Q: What does PET-MAD-S 1.6+D3(BJ) (machine-learned potential) give for Bi2S3 (space group R-3m) (+0.75% biaxial strain in the (0001) plane)?
A: The volume per atom is 26.1 Å³/atom.
Experimentally, unstrained Bi2S3 (Pnma) has a volume of 25.36 Å³/atom (diffraction).

Task: estimate the DFT (PBE) result for ZnSiN2 (space group P3m1) (+0.75% biaxial strain in the (0001) plane).
Answer: calculated direct gap Eg,dir 0.704 eV

Q: What does DFT (PBEsol) give for beta-LaSc3B4O12 (-3% uniaxial strain along [1-100], other dimensions held)?
A: The average distance from each atom to its closest neighbor is 1.521 Å, the minimum first-shell distance around O is 1.365 Å and the first-shell O bond distance (max.) is 1.380 Å.

Q: What does GW (G0W0@PBEsol) give for In2AlPAs2 (space group Cm) (at 8 GPa)?
A: The calculated direct gap Eg,dir is 1.760 eV.

Task: estimate the PET-OMat-S (machine-learned potential) result for NaGe2 (space group P-3m1).
Answer: GH 12.12 GPa, E_VRH 31.91 GPa, c11 76.36 GPa, c12 32.94 GPa, c13 14.08 GPa and c33 27.66 GPa

Q: What does DFT-LDA give for ordered Hf0.5Ti0.5C (space group R-3m)?
A: The DOS near EF (about ±0.2 eV) is 0.155 states/eV per atom and the average band velocity magnitude at EF is 5.598 10⁵ m/s.

Q: What does DFT (PBEsol) give for Fe3Ni5Pt8 (space group Amm2)?
A: The volume per atom is 13.1 Å³/atom.

Q: What does DFT (PBEsol) give for Pb4SnTe5 (space group C2/m) (+1% biaxial strain in the (100) plane, other dimensions held)?
A: The average distance from each atom to its closest neighbor is 3.201 Å, the minimum first-shell distance around Sn is 3.172 Å and the first-shell Sn bond distance (max.) is 3.185 Å.

Task: estimate the DFT (PBEsol) result for D019 Ti3Al (-1.5% biaxial strain in the (0001) plane).
Answer: minimum optical phonon frequency ω_min at the Γ point (imaginary modes negative) 144.5 cm^-1

Q: What does DFT (PBEsol) give for a sheet of TaWS4 (+3% biaxial strain in its plane)?
A: The average distance from each atom to its closest neighbor is 2.434 Å, the vertical height h between the lowest and highest atoms is 3.057 Å, the minimum first-shell distance around S is 2.426 Å and the first-shell S bond distance (max.) is 2.484 Å.

Task: estimate the DFT (PBE) result for wurtzite AlSb.
Answer: GH 28.48 GPa, E_VRH 71.76 GPa, c11 91.76 GPa, c12 33.09 GPa and c13 23.32 GPa
Experimentally, AlSb (F-43m) has a shear modulus of 31.9 GPa and a Young's modulus of 83 GPa (polycrystal, 298 K).

Q: What does DFT (PBE) give for Ga3AlO6 (space group R3) (+1.5% biaxial strain in the (0001) plane)?
A: The average electron effective mass is 0.25 m_e.